DFT results

Within r2SCAN+DMFT at 600 K with a fixed double counting, TiV2C2 [No. 166] (double counting: fixed, bands: r2scan, kelvin: 600) is found to have a share of the density of states projected onto magnetic ions at the poorer gap edge in dynamical mean-field theory (0 if there is no gap or a wide band sets it) of 0.00 %.
When MoO3 (Pnma) is measured, the volume is 12.69 Å³/atom (diffraction). MoO3 [P4/nmm] was studied in r2SCAN+U, where its V/N equals 14 Å³ per atom.
V3WIr4 [No. 65] was studied in r²SCAN (remark: the magnetic order is undecided), where its maximum atomic magnetic moment μ_max equals 0.50 μ_B, its net magnetization equals 0.08 T, its Fermi-level spin polarization magnitude equals 14 % and its energetic preference for ferromagnetism over the lowest-lying alternative ordering equals 0.0 meV per magnetic atom.
Fe3Pd5 [No. 65] was studied in r²SCAN, where its V/N equals 14 Å³ per atom.
Within r²SCAN, Ba2BiTaO6 [No. 12] is found to have a formation energy of -2.8 eV/atom.
RbZnBi [No. 194] was studied in MS2, where its mass density equals 5.63 g/cc and its electronic density of states at the Fermi level N(E_F) equals 0.02 per eV per atom.
The (111) surface of AgAsF6 [Fm-3m] was studied in r²SCAN, where its specific surface energy equals 0.1 J/m^2.
Within r2SCAN+DMFT at 600 K, paramagnetic, SrCu3Hf4O12 [No. 204] (double counting: following, bands: r2scan, kelvin: 600) is found to have a maximum persistent local moment μ_loc (one Cartesian component, paramagnetic DMFT) of 0.84 μ_B and a largest single-axis instantaneous local moment from dynamical mean-field theory of 0.93 μ_B.
Within r²SCAN, Ta2CoB2 [Immm] is found to have a mass density of 13.43 g/cc, a ΔE vs. competing phases of 29 meV per atom, a cohesive energy of 7.30 eV/atom and an electronic density of states at the Fermi level N(E_F) of 0.38 per eV per atom.
Within HSE, BaCaF4 [Cmc21] is found to have a theoretical band gap of 8.5 eV.
Within r²SCAN, LaVGe3 [No. 194] is found to have a formation energy of -0.6 eV/atom.
the SrAlH5 (001) surface [No. 57] was studied in r²SCAN, where its specific surface energy equals 0.5 J/m^2.
Within r²SCAN, the V2OsC (10-10) surface [No. 194] is found to have a work function of 4.8 eV.
spinel HgCr2S4 was studied in r2SCAN+DMFT at 600 K with a fixed double counting, paramagnetic, where its maximum persistent local moment μ_loc (one Cartesian component, paramagnetic DMFT) equals 3.10 μ_B.
Within HSE, LiAlTe2 [No. 122] is found to have a theoretical band gap of 3.1 eV.
Within r²SCAN, Sc2TeSe2 [No. 12] is found to have a mass density of 4.73 g/cc, a ΔE vs. competing phases of 17 meV per atom and a cohesive energy of 4.85 eV/atom.
BiCrTeO6 [No. 163] was studied in r²SCAN, where its mass density equals 6.96 g/cc, its ΔE vs. competing phases equals -17 meV per atom and its cohesive energy equals 4.38 eV/atom.
Within AFQMC on cohesion (with the RPA's size correction), CsLi2Sb [No. 59] is found to have a cohesive energy from auxiliary-field quantum Monte Carlo of 2.42 eV/atom and a relative correlation contribution to the cohesive energy of 45 %.
Within r²SCAN, the (102) surface of Ag2GaAlSe4 [I-4] is found to have a specific surface energy of 0.4 J/m^2.
MgZrO3 [No. 148] was studied in r²SCAN, where its formation energy equals -3.4 eV/atom.
Within r²SCAN, Ba2CuS3 [Cmc21] is found to have a net magnetic moment μ of 0.0 Bohr magnetons per atom.
Within r²SCAN, Na3AsS4 [No. 217] is found to have a mass density of 2.59 g/cc, a ΔE vs. competing phases of -26 meV per atom and a cohesive energy of 3.16 eV/atom.
Within r²SCAN, V3GeC2 [No. 194] is found to have a mass density of 6.37 g/cc, a ΔE vs. competing phases of 33 meV per atom, a cohesive energy of 6.06 eV/atom and an electronic density of states at the Fermi level N(E_F) of 0.70 per eV per atom.
TaCo2B [Pnma] was studied in r²SCAN, where its shear modulus equals 135 GPa and its elastic modulus (E) equals 350 GPa.